formula; space group; case; functional; remark; magnetization M [Bohr magnetons per atom]; experiment
Tl2EuNa; P4/mmm, No. 123; -; LAK; -; 1.90; -
Ti3WO8; C2/m, No. 12; biaxially strained by +1.5% in the (010) plane; PBE; -; 0.10; -
NiNb2O6; P-1; on the lattice of NiV2O6; PBEsol; -; 0.22; -
TlGdSeTe; R3m, No. 160; -; optB86b-vdW+U; -; 1.75; -
Ga2CoMn; P4/mmm, No. 123; -; MS2; -; 0.69; Ga2CoMn (Fm-3m): saturation moment per atom 0.335 μB (5 K, magnetometry)
MnFe2Co; Cmmm; -; rVV10; -; 1.70; -
V3TiO8; Cm, No. 8; biaxially strained by -3.6% in the (001) plane; PBEsol; -; 0.25; -
PtCr2Se2Te4; P3m1, No. 156; biaxially strained by +3% in the (0001) plane; revPBE; -; 0.59; -
TiZr2HfSe8; Pmm2, No. 25; -; AM05; -; 0.04; -
Li3Mn2La; P6/mmm, No. 191; -; PW91; -; 0.00; -
tetrataenite (FeNi); -; P4/mmm symmetry prior to optimization; PBE; -; 1.60; Fe0.5Ni0.5 (alloy, Fm-3m): saturation moment per atom 1.69 μB (experimental value quoted from Swartzendruber et al.)
VGaLiS4; Imma, No. 74; -; PBEsol; -; 0.14; -
NbTi2PbO6; R32, No. 155; -; PBE; -; 0.09; -
manganese diboride; P6/mmm, No. 191; biaxially strained by +1.6% in the (0001) plane; r2SCAN; -; 0.00; unstrained MnB2 (AlB2 type, P6/mmm): saturation moment per atom 0.0633 μB
vanadyl molybdate; P4/n, No. 85; +3.6% shear deformation between [001] and [110]; r2SCAN; -; 0.14; -
ZnMn6GeC2; P4/mmm, No. 123; +2.25% shear deformation between [100] and [001]; PW91; -; 0.91; -
NiPtCoCu; Pmmm, No. 47; -; PBE; -; 0.72; -
Zn3FeKF9; P-6c2, No. 188; -; r2SCAN; -; 0.29; -
Cu2AgNi; P-3m1, No. 164; -; WC; doubtful; 0.05; -
FeScCl6; -; 2D form, under an in-plane biaxial strain of -1%; PBEsol; -; 0.62; -
PtCo5Fe4; Cmmm, No. 65; -; PBEsol; -; 1.94; -
Mn2Gd3Ge3; Cmcm, No. 63; -; PBE+U; -; 1.93; -
MoAg3; Fm-3m, No. 225; -; LDA (VWN); not the ground state; 0.11; -
MoTa3O8; Immm, No. 71; at a pressure of 20 GPa; PBE; -; 0.12; -